According to DFT (r2SCAN), Sc2ZrCoCu2Al3 [No. 38] has a V/N of 16.3 A^3/atom. At the r2SCAN+U level, La2CuRhO6 [No. 2] shows a V/N of 12.3 A^3/atom. At the DFT (r2SCAN) level, HfNb3Zn8 [P3m1] shows a V/N of 15.1 A^3/atom. According to DFT (r2SCAN), diniobium nitride [No. 58] has a V/N of 13.5 A^3/atom. At the DFT (r2SCAN) level, Ti2MnIr [No. 123] shows a V/N of 14.0 A^3/atom. According to DFT (r2SCAN), SnVSe2 [No. 194] has a V/N of 22.6 A^3/atom. According to r2SCAN+rVV10, Ag3SnCl8 [No. 21] has a V/N of 24.6 A^3/atom. According to DFT (r2SCAN), inverse Heusler Mn2NiGe has a V/N of 12.9 A^3/atom. At the DFT (r2SCAN) level, ordered TiFeCoIn0.5Ga0.5 [No. 115] shows a V/N of 13.4 A^3/atom. At the r2SCAN+U level, Tl2Np2O7 [C2/m] shows a V/N of 17.7 A^3/atom. At the DFT (r2SCAN) level, strontium dicarbide [No. 71] shows a V/N of 19.6 A^3/atom. As measured, SrC2 (I4/mmm) has a volume of 19.09 Å³/atom (diffraction). At the DFT (r2SCAN) level, Sc2Ga3 [Cmcm] shows a V/N of 18.3 A^3/atom. At the DFT (r2SCAN) level, ordered FeAs1.5P0.5 [No. 6] shows a V/N of 14.4 A^3/atom. At the r2SCAN+rVV10 level, C8H12HgN2S2 [C2/c] shows a V/N of 10.2 A^3/atom. At the DFT (r2SCAN) level, Ca6Pt5 [No. 71] shows a V/N of 22.8 A^3/atom. According to DFT (r2SCAN), Zr2Bi [No. 12] has a V/N of 24.4 A^3/atom. At the DFT (r2SCAN) level, Ta3NbC [No. 12] shows a V/N of 15.6 A^3/atom. According to DFT (r2SCAN), Sr2MgAl [No. 225] has a V/N of 33.2 A^3/atom. According to DFT (r2SCAN), NaSi6 [Cmcm] has a V/N of 19.0 A^3/atom. At the DFT (r2SCAN) level, Sc3HfZn4 [No. 123] shows a V/N of 18.2 A^3/atom. At the DFT (r2SCAN) level, Mg2RhIrSn4 [No. 38] shows a V/N of 20.4 A^3/atom. According to DFT (r2SCAN), Th2Os2Ge2C [No. 12] has a V/N of 18.9 A^3/atom. At the r2SCAN+rVV10 level, KH2ICl8 [No. 2] shows a V/N of 26.0 A^3/atom. At the r2SCAN+rVV10 level, Ag2SnCl4 [No. 141] shows a V/N of 23.8 A^3/atom. At the DFT (r2SCAN) level, K3CuMg2Cl9 [No. 12] shows a V/N of 24.0 A^3/atom. According to r2SCAN+rVV10, TlAg2IBr2 [P21/m] has a V/N of 30.3 A^3/atom. According to r2SCAN+U, BaSr2VF8 [P2/m] has a V/N of 15.9 A^3/atom. At the DFT (r2SCAN) level, CaPdAuSi2 [I-4m2] shows a V/N of 18.1 A^3/atom. According to DFT (r2SCAN), Ba2Pd6GeAs [No. 166] has a V/N of 21.8 A^3/atom. According to DFT (r2SCAN), Al(H2PO2)3 [No. 15] has a V/N of 10.9 A^3/atom. According to DFT (r2SCAN), Zr4InC2 [No. 166] has a V/N of 17.9 A^3/atom. According to r2SCAN+rVV10, InGa2Sb3 [No. 9] has a V/N of 30.4 A^3/atom.